DFT results

Si5H10N2Te2 [C2/c], at 6 GPa
functional: hybrid DFT (HSE06)
calculated direct band gap: 2.771 eV

tetragonal CaHF [P4/nmm, tetragonal]
functional: DFT (r2SCAN)
calculated direct band gap: 3.104 eV

monoclinic In3Al2Sb3As2 [Cm, monoclinic], under 0.5 GPa
functional: PBE0
calculated direct band gap: 1.439 eV

trigonal Bi4As2S3 [P-3m1, trigonal]
functional: HISS
calculated direct band gap: 1.211 eV

CuNbO3 [P21/c], +2% biaxial strain in the (001) plane
functional: hybrid DFT (HSE06)
calculated direct band gap: 2.046 eV
median optical excitation energy: 6.016 eV
experimental value: unstrained CuNbO3 (C2/m): smallest direct gap = 2.09 eV (powder, diffuse reflectance)

orthorhombic CdMgSeTe [Pmn21, orthorhombic], constrained to the HgMgSeTe lattice
functional: hybrid DFT (HSE06)
calculated direct band gap: 1.967 eV
mh* (harmonic average over directions): 0.491 m_0

MgHg4S5 [P63mc]
functional: SOGGA11-X
calculated direct band gap: 2.712 eV

orthorhombic InAlPSb [Pmc21, orthorhombic]
functional: MS2
calculated direct band gap: 0.777 eV

beta-MgMoO4 [C2/m, monoclinic], (001)-plane biaxial strain: -1.5%
functional: hybrid DFT (HSE06)
calculated direct band gap: 5.346 eV
strain energy Es: 3.910 meV/atom
half-trace of the in-plane stress tensor (compression negative): -2.848 GPa
experimental value: unstrained MgMoO4 (C2/m): band gap = 4.97 eV (single crystal, optical absorption edge)

Ag3HfF7 [Cm], -2.4% uniaxial strain along [100]
functional: hybrid DFT (HSE06)
calculated direct band gap: 3.423 eV

monoclinic C18H16S2 [P21/c, monoclinic]
functional: HSE06+D3(BJ)
calculated direct band gap: 3.521 eV

CuAgP2O4 [P1], on the lattice of CuAgAs2O4
functional: evGW0@PBEsol
calculated direct band gap: 4.616 eV

monoclinic BaGeAs2O8 [C2/m, monoclinic]
functional: HSE12
calculated direct band gap: 5.620 eV
median optical excitation energy: 12.90 eV

HfSnO4 [Pmn21], +3% uniaxial strain along [001], other dimensions held
functional: HSE06@PBE
calculated direct band gap: 3.817 eV

orthorhombic Sc2S3 [Fddd, orthorhombic]
functional: DD-r²SCANH
calculated direct band gap: 2.292 eV
experimental value: band gap = 2.53 eV (powder, diffuse reflection spectroscopy)

rhombohedral K5AuAs2 [R-3m, rhombohedral]
functional: DFT (r2SCAN)
calculated direct band gap: 1.436 eV